Q: What does DD-r²SCANH with spin-orbit coupling give for 2H-WS2 in P63/mmc?
A: The theoretical band gap is 1.52 eV.
Measurements on WS2 (P63/mmc) find a band gap of 1.4 eV (layered van der Waals crystal, 300 K, ionic liquid-gated ambipolar transistor transfer curves).

Q: What does r2SCAN meta-GGA give for Si: silicon with 2 Al and 1 P added, and 4 Si removed, in charge state −2, structure df11d9?
A: The energy from the start is -0.17 eV.

Q: What does DFT (PBE) give for hexagonal close-packed Pb (10-12)?
A: The work function is 3.77 eV.
Measurements on Pb (Fm-3m) find a work function of 4 eV (photoelectric).

Task: estimate the r²SCAN+rVV10 result for PaN2 in Fm-3m.
Answer: density 10.86 g/cm³, energy above competing phases 277 meV/atom, cohesive energy 6.97 eV/atom and states at Fermi level 0.70 per eV per atom